## In₄Ga₃As₇ in R3m, R3m ordering, 14% unlike pairs
PET-OMAD-S+D3(BJ) (machine-learned potential) results
cell volume per atom: 25 Å^3/atom

## Sc₃CoBC₃ in Cm, under uniaxial strain of +1.5% in the [100] direction
PBE results
cell volume per atom: 12 Å^3/atom

## Co₂RuSi in Fm3̄m
MACE-MPA-0 (machine-learned potential) results
cell volume per atom: 12 Å^3/atom

## rutile FeF₂, under uniaxial strain of +0.5% in the [001] direction
PBE results
cell volume per atom: 12 Å^3/atom
lab value: unstrained FeF2 (P42/mnm): volume = 12.16 Å³/atom (diffraction)

## Bi₂S₃ in R3̄m
r2SCAN+rVV10 results
cell volume per atom: 26 Å^3/atom
lab value: Bi2S3 (Pnma): volume = 25.35 Å³/atom (diffraction)

## ordered W₀.₅Mo₀.₅N in Pmm2, under uniaxial strain of -0.75% in the [100] direction
PET-OMAD-S (machine-learned potential) results
cell volume per atom: 10 Å^3/atom

## YLuO3 in P3m1, +2.4% biaxial strain in the (0001) plane
revTPSS results
cell volume per atom: 13 Å^3/atom

## ordered Ge₀.₀₆₂₅Si₀.₉₃₇₅ in Amm2, -2.4% equibiaxial strain in (010)
PBEsol results
cell volume per atom: 20 Å^3/atom

## InBSb2 in Cm
PBE results
cell volume per atom: 22 Å^3/atom

## Mn₂Ir₄HgGe in R3̄m, +3% equibiaxial strain in (0001)
r2SCAN results
cell volume per atom: 15 Å^3/atom

## rhombohedral CsPbF₃
LAK results
cell volume per atom: 22 Å^3/atom
lab value: volume = 21.84 Å³/atom (diffraction)

## Mn₃Fe₂RuAs₃ in Amm2, under uniaxial strain of -0.8% in the [100] direction
PBE results
cell volume per atom: 14 Å^3/atom

## Ga₂BP₃ in Imm2, +1.5% equibiaxial strain in (001)
PBEsol results
cell volume per atom: 17 Å^3/atom

## BeZnSeTe in Pmm2
LDA results
cell volume per atom: 21 Å^3/atom

## RhPtPb₄ in Cmme, under uniaxial strain of +2% in the [100] direction
MACE-MPA-0 (machine-learned potential) results
cell volume per atom: 24 Å^3/atom

## La₂SnN₂S₂ in P6̄m2, at p = 2 GPa
PBEsol results
cell volume per atom: 20 Å^3/atom